Calculated properties

Within HSE06 hybrid DFT, Ga2Al2N3P (space group P3m1, trigonal) (remark: doubtful: it includes the strain energy of another functional's geometry) is found to have an energy of formation of -0.71 eV per atom.
ordered Ga0.125Al0.875Sb (space group P3m1, trigonal) was studied in r2SCAN meta-GGA, where its energy of formation equals -0.26 eV per atom.
Within DFT-LDA, lithium barium scandium phosphide (LiBaScP2) (space group I-4m2, tetragonal) is found to have an energy of formation of -1.22 eV per atom.
Within HSE06 hybrid DFT, AlB3SbAs3 (space group Pm, monoclinic) is found to have an energy of formation of 0.01 eV per atom.
Within HSE06 hybrid DFT, ZnS2 (space group Pa-3) (remark: doubtful: it includes the strain energy of another functional's geometry) is found to have an energy of formation of -0.47 eV per atom.
silver antimonide (Ag3Sb) (space group Pmmn, orthorhombic) was studied in r2SCAN-L, where its energy of formation equals 0.05 eV per atom. In the lab, it shows a formation enthalpy of -0.5199 kJ/mol (powder).
HfTiN2 (space group I41/amd) was studied in SOGGA, where its energy of formation equals -1.94 eV per atom.
Ag2CuIn intermetallic (space group P4/mmm, tetragonal) was studied in r2SCAN+rVV10, where its energy of formation equals 0.02 eV per atom.
TiHf3SSe7 (space group P3m1, trigonal) was studied in SCAN (remark: doubtful: it includes the strain energy of another functional's geometry), where its energy of formation equals -1.46 eV per atom.
Within DFT (PBEsol), SrLu2S4 (space group Fd-3m) is found to have an energy of formation of -2.05 eV per atom.
TiSiC2 (space group R3m, rhombohedral) was studied in LAK (remark: doubtful: it includes the strain energy of another functional's geometry), where its energy of formation equals -0.17 eV per atom.
In6AlAs6Sb (space group R3m, rhombohedral) was studied in DFT (PBEsol), where its energy of formation equals -0.19 eV per atom.
La2Ru4ZnGe3 (space group P-4m2) was studied in TPSS (remark: doubtful: it includes the strain energy of another functional's geometry), where its energy of formation equals -0.47 eV per atom.
Al2PSbO8 (space group Cmmm, orthorhombic) was studied in HSE06 hybrid DFT, where its energy of formation equals -2.26 eV per atom.
SnHg4Se2Te3 (space group R3m, rhombohedral) was studied in r2SCAN meta-GGA, where its energy of formation equals -0.13 eV per atom.
calcium rhodium silicide (CaRhSi) (space group P4/nmm, tetragonal) was studied in MACE-MPA-0 (machine-learned potential), where its energy of formation equals -0.86 eV per atom.
GaAl4BN6 (space group Cm) was studied in r2SCAN meta-GGA, where its energy of formation equals -1.27 eV per atom.
Zr2AuGa intermetallic (space group P4/mmm, tetragonal) was studied in HSE06 hybrid DFT (remark: doubtful: it includes the strain energy of another functional's geometry), where its energy of formation equals -0.55 eV per atom.
Cd3HgSSe3 (space group Pm, monoclinic) was studied in DFT (PBEsol), where its energy of formation equals -0.48 eV per atom.
Within rVV10, H2Ba2SOI2 (space group Cm) is found to have an energy of formation of -1.76 eV per atom.
Within RPA@PBEsol, FeGa2 intermetallic (space group Fm-3m, cubic) (remark: not the ground state; doubtful: it includes the strain energy of another functional's geometry) is found to have an energy of formation of 0.10 eV per atom.
Mg4Sc3Ag (space group Im-3m) was studied in SCAN (remark: doubtful: it includes the strain energy of another functional's geometry), where its energy of formation equals -0.05 eV per atom.
Within MACE-MPA-0 (machine-learned potential), LiBa2TiO6 (space group Fm-3m) is found to have an energy of formation of -2.35 eV per atom.
Within HSE06 hybrid DFT, Mg2SnSiAs4 (space group I-4, tetragonal) is found to have an energy of formation of -0.40 eV per atom.
Within BEEF-vdW, W2IrPt intermetallic (space group Cmmm, orthorhombic) (remark: doubtful: it includes the strain energy of another functional's geometry) is found to have an energy of formation of -0.18 eV per atom.
Within r2SCAN meta-GGA, Ag3Sn4 intermetallic (space group R-3m, rhombohedral) is found to have an energy of formation of 0.11 eV per atom.
Pb6S3SeTe2 (space group C2/m, monoclinic) was studied in mBEEF (remark: doubtful: it includes the strain energy of another functional's geometry), where its energy of formation equals -0.48 eV per atom.
Within PET-MAD-S 1.6 (machine-learned potential), ordered W2Al0.75Ga0.25 (space group Immm, orthorhombic) is found to have an energy of formation of 0.01 eV per atom.
TiV2Mo9 intermetallic (space group Immm, orthorhombic) was studied in DFT (PBEsol), where its energy of formation equals -0.11 eV per atom.
Within DFT (PBEsol), indium tin sulfide (In2SnS) (space group I-42d, tetragonal) is found to have an energy of formation of -0.18 eV per atom.
Within AM05, Mo3Ge4Si2 (space group C222, orthorhombic) is found to have an energy of formation of -0.33 eV per atom.
NbSbP2O10 (space group P4mm) was studied in r2SCAN meta-GGA, where its energy of formation equals -2.28 eV per atom.